montebrasite (LiHAlPO₅), substitutional germanium impurity at the phosphorus site, 1 in 4 by HSE06 -> cell length a 5.119 Å, cell length b 5.238 Å, unit-cell parameter c 7.113 Å, average of the 4 shortest interatomic distances from the doping site 1.746 Å, lattice volume change on a per-atom basis 3.172 %
Ti2Se3 [R-3c] by r2SCAN -> mean atomic volume 20.7 A^3/atom
Mo₅Nb₄Ta [P4/mmm] by PBEsol -> electronic density of states near the Fermi level (within about 0.4 eV) 0.701 states/eV per atom
Ni₅Ta [Cmmm], substitutional scandium impurity at the tantalum site, 1 in 6 by HSE06 -> electronic density of states near the Fermi level (within about 0.4 eV) 0.492 states/eV per atom
V₅TaC₄ (100) [C2/m], 18.4 Å film by OFR2 (remark: doubtful: it includes the strain energy of another functional's geometry) -> surface energy per unit area 2.51 J m-2
Al₂MgSeS₃ [Cm] by r2SCAN -> B0 47 GPa
In2Al2BAs5 [R3m], (11-20) surface, 8.0 Å film by HSE06 (remark: doubtful: it includes the strain energy of another functional's geometry) -> surface energy per unit area 0.40 J m-2
ZnCu₄Zr [F4̄3m], neutral missing zinc atom, 24-atom cell by PBEsol -> electronic density of states near the Fermi level (within about 0.4 eV) 0.480 states/eV per atom
AlFeO₄ (110) [I4₁md], 8.7 Å film by BEEF-vdW (remark: not the ground state) -> conduction band minimum below the vacuum level 7.61 eV
SnPb₂Se₂Te [P3̄m1], neutral missing selenium atom, 24-atom cell by DD-RSH-CAM -> computed energy separation between the highest filled and lowest empty states 0.000 eV
MoWSSe₃ [P2/m] by r2SCAN+rVV10 -> computed bandgap 0.97 eV
Ni₆Pt₂Ge₃Si₅ [Pm], neutral missing nickel atom (site 5 of 6), 32-atom cell by LDA -> electronic density of states near the Fermi level (within about 0.4 eV) 0.320 states/eV per atom
K2NiF4-type Ca₂SiO₄ (001) [I4/mmm], 11.6 Å film by r2SCAN -> VBM depth below vacuum 4.15 eV
Zr3Au2Zn4, (001) film, about 14 Å thick ({10-11} on the underlying hexagonal axes) by r2SCAN -> E_vac − EF 4.22 eV
ScSiSe₃, substitutional germanium impurity at the silicon site in a sheet, 1 in 8 by LDA -> VBM depth below vacuum 6.30 eV
HgCu₂GeS₄ [Fmm2] by PET-MAD-S 1.6 (machine-learned potential) -> mean atomic volume 19.9 A^3/atom; vs expt.: HgCu2GeS4 (I-42m): volume = 19.84 Å³/atom (diffraction)
Ni₆Pt₃FeMn₂ [P4/mmm], substitutional germanium impurity at the nickel site (next to 4 Mn, 4 Ni and 4 Pt), 1 in 24 by r2SCAN (remark: doubtful) -> M_tot per cell 62.18 Bohr magnetons
Rh₅Ge₇ [I4mm], substitutional arsenic impurity at the germanium site (site 1 of 3), 1 in 21 by r2SCAN -> electronic density of states near the Fermi level (within about 0.4 eV) 0.362 states/eV per atom
D88 Ti₅Si₃, substitutional silver impurity at the silicon site, 1 in 12 by r2SCAN -> energy of substitution 3.00 eV
PdCa₆Sb₂ [P6̄2m], substitutional tin impurity at the antimony site, 25% Sn by LAK -> electronic density of states near the Fermi level (within about 0.4 eV) 0.606 states/eV per atom
Na3AlAs2 [Ibam], Se substituting for As, 1 in 16 by PET-OMat-S (machine-learned potential) -> energy of substitution -0.91 eV
CsLaTe2 [R3m] by SevenNet-0 (machine-learned potential) -> B0 19 GPa
V₂MgCl₆ [C2/m], two-dimensional crystal, 1 layer by rVV10 (remark: not the ground state) -> VBM depth below vacuum 4.89 eV
CsAgTeS3 [P21/c], (001) surface, 12.2 Å film by LDA -> VBM depth below vacuum 4.50 eV
CsK2Au3Sb2 [R-3m], Na substituting for Cs, 1 in 4 by HSE06 (remark: doubtful: it includes the strain energy of another functional's geometry) -> energy of substitution 0.73 eV
W₃TaS₇Te [P3m1], neutral sulfur interstitial, 36-atom cell, from the pure elements by SevenNet-l3i5 (machine-learned potential) (remark: doubtful: it includes the strain energy of another functional's geometry) -> formation enthalpy 1.17 eV
PdMg₇C₄ [Amm2], middle pair by PBEsol -> defect–defect interaction energy (negative if attractive) -0.655 eV
AuSrSi [P6̄m2], substitutional lithium impurity at the gold site, 1 in 8 by HSE06 -> energy of substitution 1.29 eV
ScNiZn4 [Pmma], La substituting for Sc, 1 in 4 by WC (remark: doubtful: it includes the strain energy of another functional's geometry) -> energy of substitution 0.59 eV
GaAl₃Mg₄Te₄Se₆ [Cm] by PET-OMAD-S+D3(BJ) (machine-learned potential) -> B0 45 GPa
HfIn₂Se₃ [P2₁/m], two-dimensional crystal, 2 layers by HSE06 -> computed smallest valence-to-conduction band gap at the same k-point 0.866 eV
Ta₃Si [P1], substitutional titanium impurity at the tantalum site (4-fold site), 1 in 24 by r2SCAN+D3(BJ)-ATM -> electronic density of states near the Fermi level (within about 0.4 eV) 0.614 states/eV per atom